Simulation summary

Calculations on LiGd2VO6 [P21/c] with PBE yield a net spin moment of 0.00 μB per atom.

Calculations on Mn2SiN3 [Cc] with r2SCAN yield a net spin moment of 0.03 μB per atom.

Calculations on cinnabar (HgS) [P3221] with r2SCAN+rVV10 yield an average volume per atom of 23.8 Å^3/atom. Experiment gives HgS (P3221) a volume of 23.55 Å³/atom (diffraction).

With r2SCAN, we obtain for monoclinic KMgPO4 [No. 14] a computed smallest direct gap of 5.43 eV.

With HSE06, we obtain for hexagonal intermetallic Li2SrSn [No. 186] a computed smallest direct gap of 0.50 eV and a decomposition energy (negative if stable) of 39 meV atom⁻¹.

With r2SCAN, we obtain for orthorhombic lanthanum vanadium oxide (LaVO4) [No. 63] a shear modulus of elasticity of 30 GPa and a Young's modulus of elasticity of 82 GPa.

With r2SCAN, we obtain for rhombohedral lithium magnesium manganese oxide (Li2MgMn3O8) [No. 166] a net spin moment of 0.00 μB per atom. Experimentally, Li2MgMn3O8 (P4332) has a net moment of 0.643 μB/atom (roughly, at 1.8 K, by magnetisation measurements, on a polycrystal).

With PBEsol against the same structure, we obtain for CaBe2Ge2-type YIr2Si2 (compare: structure) a PBEsol energy relative to the lower-energy structure in its trial report of 29 meV atom⁻¹.

Calculations on orthorhombic copper indium titanium oxide (CuIn2TiO6) [No. 59] with r2SCAN+U yield a mass density of 6.17 g/cm3 and a decomposition energy (negative if stable) of 20 meV atom⁻¹.

Calculations on monoclinic calcium iron oxide (Ca3Fe3O8) [No. 10] with r2SCAN+U yield a mass density of 4.29 g/cm3, a decomposition energy (negative if stable) of 36 meV atom⁻¹ and a DOS at the Fermi level of 0.11 per eV per atom.

With r2SCAN, we obtain for tetragonal magnesium vanadium oxide (Mg3VO4) [No. 123] an average volume per atom of 9.5 Å^3/atom.

Calculations on LuMnAsSe [Pmmn] with r2SCAN yield a mass density of 7.28 g/cm3 and an energy of cohesion of 4.50 eV per atom.

With PBE, we obtain for orthorhombic cesium platinum arsenide (Cs2PtAs2) [No. 63] an average volume per atom of 34.3 Å^3/atom.

Calculations on tetragonal LiTaOF4 [No. 85] with r2SCAN+rVV10 yield a mass density of 5.26 g/cm3, a decomposition energy (negative if stable) of 7 meV atom⁻¹ and an energy of cohesion of 5.74 eV per atom.

Calculations on orthorhombic intermetallic HoAu4 [No. 25] with PBE yield a bulk modulus B of 115 GPa.

With r2SCAN+rVV10, we obtain for monoclinic silver cobalt chromium fluoride (AgCoCrF7) [No. 9] an enthalpy of formation of -2.37 eV per atom.